Calculated properties

Compound & Symmetry & Case & Method & Remark & Work function [eV] & measured \\
\hline
hexagonal BiTeCl (bismuth tellurochloride) & P63mc, No. 186 & nanosheet, 4-layer stack & PBE+D3(BJ) & doubtful & 6.84 & BiTeCl (P63mc): work function 4.5 eV ((001) face, 300 K, secondary photoelectron cutoff) \\
zinc-blende gallium bismuthide & - & (110)-oriented surface, t_film = 11.2 Å & DFT (PBEsol) & - & 4.04 & - \\
orthorhombic Ta-Mo compound TaMo & Cmmm, No. 65 & (100)-oriented surface, t_film = 8.0 Å & DFT (PBE) & - & 3.90 & - \\
CuO & - & (101) film, about 8 Å thick & DFT (PBE) & - & 5.40 & - \\
CuSnO2 & P4mm & sheet, 2 layers & DFT (PBEsol) & doubtful & 4.86 & - \\
Fe2Co5 & C2/m & (100) surface, 3.9 Å film & DFT-LDA & - & 4.37 & - \\
orthorhombic FeNiB2 (iron nickel boride) & Pmn21, No. 31 & (010)-oriented surface, t_film = 5.1 Å & DFT (PBEsol) & - & 4.59 & - \\
trigonal Au-Cu-Sn compound AuCuSn2 & P-3m1, No. 164 & (11-20)-oriented surface, t_film = 8.6 Å & DFT (PBE) & - & 4.42 & - \\
trigonal Fe-Co-Ni-Pd compound Fe3Co3NiPd2 & P31m, No. 157 & (10-10)-oriented surface, t_film = 11.5 Å & DFT (PBEsol) & - & 4.49 & - \\
HfTaSi & Ima2 & (010) surface, 12.6 Å film & rev-vdW-DF2 & - & 3.76 & - \\
NaMnP & P4/nmm & (100) surface, 7.5 Å film & DFT (PBE) & - & 3.29 & - \\
C54 titanium disilicide & Fddd, No. 70 & (001)-oriented surface, t_film = 6.4 Å & RPBE & - & 3.67 & TiSi2 (Fddd): work function 4 eV (approximate mid-value of reported values) \\
Ti2Ga & P63/mmc & (10-10) surface, 3.9 Å film & vdW-DF-C09 & - & 3.76 & - \\
GaTe & - & Br substituting for Te in a sheet, 1 in 18 & PBE+D3 & - & 3.76 & - \\
AlSb & I-4m2 & (100) surface, 21.7 Å film & DFT (PBE) & - & 4.17 & AlSb (zincblende, F-43m): work function 4.86 eV \\
monoclinic PdNiGe2 (palladium nickel germanide) & P21/m, No. 11 & (010)-oriented surface, t_film = 3.5 Å & DFT (PBEsol) & - & 4.65 & - \\
Sc2O3 (scandia) & - & (0001) surface slab, ~7 Å thick, outermost O replaced by S & DFT (PBE) & - & 5.50 & - \\
orthorhombic Co-Fe compound CoFe & Cmmm, No. 65 & (010)-oriented surface, t_film = 8.1 Å & DFT (PBE) & - & 4.87 & - \\
rhombohedral Fe2S3 (ferric sulfide) & R-3c, No. 167 & (0001)-oriented surface, t_film = 4.6 Å & DFT (PBE) & doubtful & 5.34 & - \\
tetragonal diplatinum silicide & - & (100)-oriented surface, t_film = 7.9 Å & DFT (PBE) & - & 5.20 & Pt2Si (I4/mmm): work function 5.17 eV (photoemission in ultrahigh vacuum) \\
trigonal PtSTe & P3m1, No. 156 & nanosheet, 4-layer stack & DFT-LDA & doubtful & 4.30 & - \\
rhombohedral Ga4AlSb5 (gallium aluminum antimonide) & R3m, No. 160 & (11-20)-oriented surface, t_film = 6.5 Å & DFT (PBEsol) & doubtful & 4.65 & - \\
PaSO & F-43m & (110) surface, 4.2 Å film & DFT (PBEsol) & doubtful: the cells may differ in a second way, such as a distortion that only some of them made, so their differences needn't come from the stated change & 3.72 & - \\
Mg-Sc compound Mg3Sc & - & (111) surface slab, ~8 Å thick, outermost Mg replaced by Pd & DFT (PBEsol) & - & 3.65 & - \\